DFT results

orthorhombic W2Ta intermetallic (No. 69) by MS2 -> electronic density of states near the Fermi level (within about 0.2 eV) 0.456 states/eV per atom, average band velocity magnitude at E_F 7.511 10⁵ m/s
NiAs-type chromium(II) telluride, +2% [11-20] uniaxial strain, lateral dimensions fixed by PBEsol -> electronic density of states near the Fermi level (within about 0.2 eV) 0.719 states/eV per atom, average band velocity magnitude at E_F 3.751 10⁵ m/s, spin polarization ratio near the Fermi energy 44.67 %, largest atomic spin magnetic moment 3.235 μB, strain energy E_s 2.981 meV atom⁻¹, stress along the uniaxial loading direction (positive for tension) 2.060 GPa [experiment: unstrained CrTe (NiAs type, P63/mmc): ordered moment 2.45 μB (for Cr)]
tetragonal Bi2IrAlO6 (bismuth iridium aluminum oxide) (No. 123) by r2SCAN -> electronic density of states near the Fermi level (within about 0.2 eV) 0.196 states/eV per atom
tetragonal InGaSe2 (indium gallium selenide) (No. 108) by LDA -> electronic density of states near the Fermi level (within about 0.2 eV) 0.127 states/eV per atom
hexagonal FeTaS4 (iron tantalum sulfide) (No. 187) by PBE -> electronic density of states near the Fermi level (within about 0.2 eV) 0.633 states/eV per atom, spin polarization ratio near the Fermi energy -15.93 %, largest atomic spin magnetic moment 1.435 μB
SnGe (F-43m), +1.5% biaxial strain in the (001) plane by LDA -> electronic density of states near the Fermi level (within about 0.2 eV) 0.026 states/eV per atom, strain energy E_s 3.704 meV atom⁻¹, average in-plane stress (tensile positive) 1.375 GPa
ruthenarsenite (ruthenium monoarsenide), uniaxial [001] strain of -1% by PBEsol -> electronic density of states near the Fermi level (within about 0.2 eV) 0.677 states/eV per atom, strain energy E_s 0.595 meV atom⁻¹, stress along the uniaxial loading direction (positive for tension) -1.324 GPa
Mn3Sn (P63/mmc), spins ferromagnetic by RPBE -> electronic density of states near the Fermi level (within about 0.2 eV) 0.869 states/eV per atom, spin polarization ratio near the Fermi energy -5.18 %, largest atomic spin magnetic moment 1.756 μB [experiment: Mn3Sn (P63/mmc): ordered moment 3 μB (for Mn, by neutron diffraction)]
trigonal Co2NiSi6 (cobalt nickel silicide) (No. 164), under an applied pressure of 2 GPa by PBEsol -> electronic density of states near the Fermi level (within about 0.2 eV) 0.216 states/eV per atom
hexagonal HfMoN2 (hafnium molybdenum nitride) (No. 187), biaxial ε_∥ = +1.6%, (10-10) plane by PBE -> electronic density of states near the Fermi level (within about 0.2 eV) 0.266 states/eV per atom, average band velocity magnitude at E_F 2.504 10⁵ m/s
GeAl2Te4 (R-3m) by LDA -> electronic density of states near the Fermi level (within about 0.2 eV) 0.453 states/eV per atom
monoclinic PtPd2NiSi4 (platinum palladium nickel silicide) (No. 6), +2% biaxial (001) strain at constant perpendicular cell length by r2SCAN -> electronic density of states near the Fermi level (within about 0.2 eV) 0.251 states/eV per atom
tetragonal Sr2TiMoO6 (strontium titanium molybdenum oxide) (No. 123) by r2SCAN -> electronic density of states near the Fermi level (within about 0.2 eV) 0.236 states/eV per atom
hexagonal Co4GeP (No. 187) by PBE (remark: doubtful) -> electronic density of states near the Fermi level (within about 0.2 eV) 0.883 states/eV per atom
B1 zirconium monocarbide, biaxial ε_∥ = +2.4%, (110) plane by LDA -> electronic density of states near the Fermi level (within about 0.2 eV) 0.158 states/eV per atom, average band velocity magnitude at E_F 5.353 10⁵ m/s
NbSSe (R3m) by GFN1-xTB (tight binding) -> electronic density of states near the Fermi level (within about 0.2 eV) 1.432 states/eV per atom, average band velocity magnitude at E_F 1.225 10⁵ m/s
orthorhombic distrontium copper trioxide (Sr2CuO3) (No. 71), biaxial ε_∥ = -1.6%, (001) plane by PBE -> electronic density of states near the Fermi level (within about 0.2 eV) 0.127 states/eV per atom, strain energy E_s 4.475 meV atom⁻¹, average in-plane stress (tensile positive) -2.917 GPa
rhombohedral Li2Zn intermetallic (No. 160), lattice fixed to that of Li2Ag by PW91 -> electronic density of states near the Fermi level (within about 0.2 eV) 0.414 states/eV per atom, average band velocity magnitude at E_F 7.775 10⁵ m/s
trigonal Co2Ag2AlAs (cobalt silver aluminum arsenide) (No. 156), uniaxial [0001] strain of +1.5% by optB86b-vdW -> electronic density of states near the Fermi level (within about 0.2 eV) 0.716 states/eV per atom, strain energy E_s 0.604 meV atom⁻¹, stress along the uniaxial loading direction (positive for tension) 0.862 GPa
orthorhombic PtNiGe2 (platinum nickel germanide) (No. 26), -2.4% biaxial (001) strain at constant perpendicular cell length by WC -> electronic density of states near the Fermi level (within about 0.2 eV) 0.273 states/eV per atom
tetragonal NaBiTe2 (sodium bismuth telluride) (No. 123) by PBE -> electronic density of states near the Fermi level (within about 0.2 eV) 0.231 states/eV per atom
rhombohedral ZrTi3N4 (zirconium titanium nitride) (No. 166), biaxial ε_∥ = -0.8%, (0001) plane by PBEsol -> electronic density of states near the Fermi level (within about 0.2 eV) 0.384 states/eV per atom, strain energy E_s 2.189 meV atom⁻¹, average in-plane stress (tensile positive) -4.212 GPa
orthorhombic TlBiMo2O6 (thallium bismuth molybdenum oxide) (No. 25), biaxial ε_∥ = -3%, (100) plane by LDA -> electronic density of states near the Fermi level (within about 0.2 eV) 0.317 states/eV per atom
ilmenite-type CoMnO3, biaxial ε_∥ = +0.8%, (0001) plane by LDA (remark: not the ground state) -> electronic density of states near the Fermi level (within about 0.2 eV) 0.688 states/eV per atom, spin polarization ratio near the Fermi energy -84.93 %, largest atomic spin magnetic moment 2.925 μB
hexagonal Pd4GeSi (No. 187) by r2SCAN -> electronic density of states near the Fermi level (within about 0.2 eV) 0.435 states/eV per atom
orthorhombic TaMo intermetallic (No. 65), sheared by +1.2% between the [100] and [010] axes by LAK -> electronic density of states near the Fermi level (within about 0.2 eV) 0.754 states/eV per atom, average band velocity magnitude at E_F 6.178 10⁵ m/s, strain energy E_s 0.203 meV atom⁻¹, stress in shear 0.346 GPa
hexagonal Pt6GeSi2 (No. 174), under an applied pressure of 9 GPa by optB88-vdW -> electronic density of states near the Fermi level (within about 0.2 eV) 0.217 states/eV per atom
A15-type V3Ge, uniaxial [001] strain of +0.75% by PBE -> electronic density of states near the Fermi level (within about 0.2 eV) 1.456 states/eV per atom, strain energy E_s 0.142 meV atom⁻¹, stress along the uniaxial loading direction (positive for tension) 0.992 GPa
hcp La (P63/mmc), +0.8% biaxial strain in the (0001) plane by PBEsol+SOC -> electronic density of states near the Fermi level (within about 0.2 eV) 1.994 states/eV per atom
Nb2CSi (Pmmn), at 16 GPa by r2SCAN -> electronic density of states near the Fermi level (within about 0.2 eV) 0.480 states/eV per atom
TiSnSe4 (titanium tin selenide), two-dimensional crystal, biaxial in-plane strain ε = +1.6% by PBE (remark: doubtful) -> electronic density of states near the Fermi level (within about 0.2 eV) 0.246 states/eV per atom
Fe4GaAlB4 (Cmmm) by PBEsol -> electronic density of states near the Fermi level (within about 0.2 eV) 0.486 states/eV per atom, spin polarization ratio near the Fermi energy -10.58 %, largest atomic spin magnetic moment 1.248 μB